GW (G0W0@PBE) run on SSe3W2 (P3m1), (0001) plane strained biaxially by +1.5%, remaining dimensions unchanged (remark: doubtful) finished: theoretical band gap = 1.29 eV
r2SCAN run on MnZn (Pm-3m) finished: magnetic moment = 1.91 μB per atom
PBEsol0 run on InN5Y4 (R-3m) finished: theoretical smallest direct gap = 2.807 eV
MEAM (force field) run on CSi7 (Amm2), under biaxial strain of -1.2% in the (100) plane finished: energy relative to the unstrained cell = 3.692 meV/atom, mean in-plane stress, positive in tension = -2.815 GPa
PBE run on Na2LiS3 (Amm2), at 3 GPa finished: longest distance from S to its first shell of neighbours = 2.175 Å, change in volume = -8.412 %
r2SCAN run on manganese phosphorus trisulfide (C2/m) finished: largest spin moment on one atom = 4.252 μB; vs measured: ordered moment = 4.43 μB (monoclinic layered, antiferromagnetic, for Mn, neutron powder diffraction)
HSE06 run on V3O4 (Fd-3m), +2.4% biaxial strain in the (001) plane finished: magnetic moment = 1.00 μB per atom
PBEsol run on CdTe2Zn (Cm), under biaxial strain of +1.5% in the (001) plane finished: volume = 31.4 Å³ per atom